DFT results

Formula; Space group; Case; Functional; Result; observed
ZrN; P63/mmc; -; DFT (PBEsol); "unit-cell edge length a 3.165 Å; unit-cell edge length c 5.441 Å; ρ 7.404 g/cm3; mean nearest-neighbour (NN) spacing 2.278 Å; minimum atomic pair distance r_min 2.278 Å"; ZrN (B1, Fm-3m): density 7.3 g/cm³ (X-ray)
trigonal Si4Ge3Sn; P3m1; -; DFT (PBEsol); "unit-cell edge length a 3.971 Å; unit-cell edge length c 13.17 Å; ρ 4.145 g/cm3; mean nearest-neighbour (NN) spacing 2.412 Å; average distance from Ge to its 4 nearest neighbors 2.466 Å"; -
FeSi-type PtAl; -; -; DFT (PBE); "unit-cell edge length a 4.920 Å; ρ 12.38 g/cm3; mean nearest-neighbour (NN) spacing 2.624 Å; minimum atomic pair distance r_min 2.624 Å"; a = 4.863 Å (FeSi type, powder XRD with LaB6 standard), density 12.8 g/cm³ (X-ray)
hexagonal SnGe (tin germanide); P6_3mc; Ga_Sn, 1 in 18; DFT (PBEsol); "unit-cell edge length a 4.280 Å; unit-cell edge length c 7.090 Å; ⟨dNN⟩ (dopant site, 4-fold coordination) 2.477 Å; relative change in volume per atom -1.338 %"; -
rhombohedral CoNiSi4 (cobalt nickel silicide); R-3m; -; DFT (PBE); "unit-cell edge length a 3.805 Å; unit-cell edge length c 18.65 Å"; -
Si5C; I-4m2; -; DFT (PBEsol); "unit-cell edge length a 3.570 Å; unit-cell edge length c 15.41 Å"; -
orthorhombic Mg-Ag compound MgAg2; Cmcm; -; DFT (PBEsol); "unit-cell edge length a 8.803 Å; b lattice parameter 4.926 Å; unit-cell edge length c 4.766 Å; ρ 7.714 g/cm3; mean nearest-neighbour (NN) spacing 2.814 Å; minimum atomic pair distance r_min 2.814 Å"; -
tetragonal MgZn3O4 (magnesium zinc oxide); P-4m2; P_O (next to 4 Zn), 1 in 16; DFT (PBEsol); "unit-cell edge length a 3.250 Å; unit-cell edge length c 9.236 Å; ⟨dNN⟩ (dopant site, 4-fold coordination) 2.238 Å; relative change in volume per atom 3.420 %"; -
zircon-type hafnium(IV) silicate; -; Bi_Hf, 1 in 6; DFT (PBE); "unit-cell edge length a 6.679 Å; unit-cell edge length c 6.054 Å; ⟨dNN⟩ (dopant site, 8-fold coordination) 2.312 Å; relative change in volume per atom 2.560 %"; -
gold; -; Mn_Au, 1 in 27; DFT (PBE); "unit-cell edge length a 4.148 Å; ⟨dNN⟩ (dopant site, 12-fold coordination) 2.896 Å; relative change in volume per atom -0.572 %"; -
trigonal CdZnSe2 (cadmium zinc selenide); P3m1; -; DFT (LDA); "unit-cell edge length a 4.072 Å; unit-cell edge length c 6.755 Å; ρ 5.748 g/cm3; mean nearest-neighbour (NN) spacing 2.461 Å; average distance from Cd to its 4 nearest neighbors 2.571 Å"; -
monoclinic Cd3HgZnTe5 (cadmium mercury zinc telluride); Cm; -; DFT (PBE); "unit-cell edge length a 7.998 Å; b lattice parameter 4.630 Å; unit-cell edge length c 19.08 Å; ρ 5.891 g/cm3; mean nearest-neighbour (NN) spacing 2.809 Å; average distance from Zn to its 4 nearest neighbors 2.752 Å"; -
MgSiO3; C2/m; -; DFT (PBE); "unit-cell edge length a 10.79 Å; b lattice parameter 2.829 Å; unit-cell edge length c 6.379 Å"; -
orthorhombic MnCoB (manganese cobalt boride); Fmmm; -; DFT (PBEsol); "unit-cell edge length a 4.123 Å; b lattice parameter 6.956 Å; unit-cell edge length c 7.144 Å; ρ 8.085 g/cm3; mean nearest-neighbour (NN) spacing 2.108 Å; average distance from Mn to its 15 nearest neighbors 2.448 Å"; -
AgCuAl2; -; (110) film, about 8 Å thick; DFT (LDA); "unit-cell edge length a 3.918 Å; b lattice parameter 7.530 Å; mean nearest-neighbour (NN) spacing 2.588 Å; vertical height h between the lowest and highest atoms 6.195 Å"; -
hexagonal HfSeTe; P-6m2; Ta_Hf (next to 6 Se), 1 in 8; rev-vdW-DF2; "unit-cell edge length a 3.714 Å; unit-cell edge length c 13.49 Å; ⟨dNN⟩ (dopant site, 6-fold coordination) 2.647 Å; relative change in volume per atom -1.678 %"; -
MoN; P63/mmc; under -0.8% of biaxial strain in the (0001) plane; DFT (PBEsol); "unit-cell edge length a 2.809 Å; unit-cell edge length c 11.35 Å"; -
MnFe2Al; Immm; Ga substituting for Al, under +0.75% of biaxial strain in the (100) plane ({110} on the underlying cubic axes), 1 in 8; DFT (PBEsol); "unit-cell edge length a 3.945 Å; b lattice parameter 3.990 Å; unit-cell edge length c 5.628 Å; ⟨dNN⟩ (dopant site, 8-fold coordination) 2.435 Å; relative change in volume per atom 0.021 %"; -
skutterudite-type NiSb3; -; -; DFT (PBE); unit-cell edge length a 9.255 Å; -
cubic Ti-Mo compound TiMo; Pm-3m; Zr_Ti, 1 in 16; DFT (r2SCAN); "unit-cell edge length a 3.167 Å; ⟨dNN⟩ (dopant site, 8-fold coordination) 2.801 Å; relative change in volume per atom 1.171 %"; -
trigonal HfZr2N3 (hafnium zirconium nitride); P-3m1; -; DFT (PBEsol); "unit-cell edge length a 3.207 Å; unit-cell edge length c 7.858 Å"; -
InPbTe2; R-3m; Cl substituting for Te, 7.14% Cl; DFT (PBE); "unit-cell edge length a 4.543 Å; unit-cell edge length c 22.51 Å; ⟨dNN⟩ (dopant site, 6-fold coordination) 3.239 Å; relative change in volume per atom 1.064 %"; -
monoclinic In2Al3As5 (indium aluminum arsenide); C2; -; DFT (PBE); "unit-cell edge length a 13.17 Å; b lattice parameter 5.905 Å; unit-cell edge length c 9.313 Å"; -
zinc blende silver monochloride; -; -; DFT (PBE); "unit-cell edge length a 6.052 Å; ρ 4.294 g/cm3; mean nearest-neighbour (NN) spacing 2.621 Å; average distance from Ag to its 4 nearest neighbors 2.621 Å"; AgCl (cerargyrite, Fm-3m): density 5.6 g/cm³